DFT results

Calculations on AuCu3-type LuPd₃ with BLYP yield an a of 4.164 Å. Experiment gives it a = 4.029 Å (diffraction). Calculations on RbSc(SeO₃)₂ [P6₃mc] with HSE yield an a of 5.608 Å and a lattice constant c of 12.724 Å. Measurements on it find a = 5.593, c = 12.233 Å (298 K, diffraction). Calculations on NaFeO₂ [Pna2₁] with GGA-PBEsol yield an a of 5.643 Å, a b-axis lattice constant of 6.991 Å and a lattice constant c of 5.384 Å. In the lab, it shows a = 5.672, b = 7.136, c = 5.377 Å (diffraction, on the paper's own axes). Calculations on double perovskite Cs₂TlAgBr₆ with BLYP yield an a of 11.615 Å. In the lab, Cs2TlAgBr6 (Fm-3m) shows a = 11.08 Å. Calculations on Zn₃P₂S₈ [P4̄n2] with LAK yield an a of 7.894 Å and a lattice constant c of 9.237 Å. As measured, Zn3P2S8 (P-4n2) has a = 7.823, c = 9.053 Å (diffraction). With PBE+D3, we obtain for zircon-type ErVO₄ an a of 7.083 Å and a lattice constant c of 6.249 Å. When it is measured, a = 7.103, c = 6.305 Å (zircon). With r2SCAN+rVV10, we obtain for tetragonal SrC₂ an a of 4.077 Å and a lattice constant c of 6.788 Å. Measurements on SrC2 (I4/mmm) find a = 4.114, c = 6.766 Å (diffraction). With HSEsol, we obtain for AlB2-type LuB₂ [P6/mmm] an a of 3.220 Å and a lattice constant c of 3.676 Å. Measurements on it find a = 3.246, c = 3.704 Å (hexagonal). Calculations on LaVI5O16 [P21/c] with PBE+D3 yield an a of 7.487 Å, a b-axis lattice constant of 18.158 Å, a lattice constant c of 12.595 Å and a ∠(a, c) of 124.31 °. Calculations on Hf₂SnC MAX phase [P6₃/mmc] with SCAN yield an a of 3.322 Å and a lattice constant c of 14.263 Å. In experiments on it, a = 3.3, c = 14.4 Å. With AM05, we obtain for Hf₃Si₂ [P4/mbm] an a of 6.979 Å and a lattice constant c of 3.597 Å. In the lab, it shows a = 6.988, c = 3.675 Å (X-ray diffraction). With vdW-DF-cx, we obtain for CeN [Fm3̄m] an a of 5.004 Å. In experiments on it, a = 5.011 Å (NaCl type). With MS2, we obtain for Mg₂Si [Fm3̄m] an a of 6.312 Å. As measured, it has a = 6.35 Å (cF12). With LDA, we obtain for NbAu₂ [P6/mmm] an a of 4.589 Å and a lattice constant c of 2.708 Å. In experiments on it, a = 4.63, c = 2.73 Å (diffraction). With AM05, we obtain for Ag3PO4 [P-43n] an a of 6.003 Å. When it is measured, a = 6.004 Å (cubic, X-ray diffraction). With rVV10, we obtain for Cu2ZnSnSe4 [I-42m] an a of 5.800 Å and a lattice constant c of 11.605 Å. In experiments on Cu2ZnSnSe4 (I-42m), a = 5.688, c = 11.338 Å (diffraction).